Simulation summary

crystal, symmetry, system, observed, theory, remark, calculated band gap [eV]
NiCoO2, R-3m, +2.4% biaxial strain in the (0001) plane, -, GGA-PBEsol, -, 0.0
barium iron tantalate (Ba2FeTaO6), Fm-3m, -, -, HSE, not the ground state, 2.9
In4SnSb, P4mm, -, -, HSE, -, 0.0
Ba3S2Se, P-3m1, on the lattice of Pb3S2Se, -, B3LYP, -, 3.0
zinc-blende mercury(II) selenide, -, +1% biaxial strain in the (110) plane, unstrained HgSe (F-43m): band gap = 0.0 eV (zero-gap material), GGA-PBEsol, -, 0.0
SrAlSiN3, P21, -, -, HSE, -, 4.6
δ-Pd2Al3, P-3m1, at 4.5 GPa, -, DFT-LDA, -, 0.0
SnHfS2Se2, C2, on the lattice of SnPtS2Se2, -, HSE, -, 0.0
BiSBr, P21/m, +0.8% biaxial strain in the (100) plane, unstrained BiSBr (Pnma): optical gap = 1.96 eV (optical absorption), GW (G0W0@PBE), -, 2.2
CaLa2Mg, P4mm, -, -, HISS, -, 0.0
Zr2Ta2Cu, I4/mmm, -, -, HSE, -, 0.0
ZnIn2SnN4, I-4, -, -, HSE, -, 0.8
PbAlBHfSe6, R3, -, -, r²SCAN, -, 1.7
InGaN2, P-4m2, +1% biaxial strain in the (100) plane, "In0.5Ga0.5N (alloy, wurtzite, P63mc): band gap = 1.75 eV (film, 295 K, optical absorption)", optB88-vdW, -, 0.3
Pd2CuAu, P4/mmm, -, -, HSE, doubtful: it relaxed to a cell whose proportions differ from the given one's by over 8%, 0.0
tetragonal BaO2, I4/mmm, -1.5% biaxial strain in the (110) plane, -, AM05, -, 2.0
BaSrTe2, R3m, -, -, sX-LDA, -, 2.1
CaBi2O4, R-3m, on the lattice of SrBi2O4, -, HSE, -, 3.3
Si3C, P3m1, at 6 GPa, -, HSE, -, 0.0
LaLuCu2O2Se2, P4mm, -1% biaxial strain in the (100) plane, -, GGA-PBEsol, -, 1.1
Sr2ZnGa3Al4, P-4m2, -, -, r2SCAN+SOC, -, 0.0
Ga5AlP4As2, P3m1, -, -, HSE12+SOC, -, 1.2
Al4NPAs2, P-4m2, on the lattice of Ga4NPAs2, -, r²SCAN, -, 1.0
CsNaTeBr4Cl2, C2, -, -, rSCAN, -, 3.0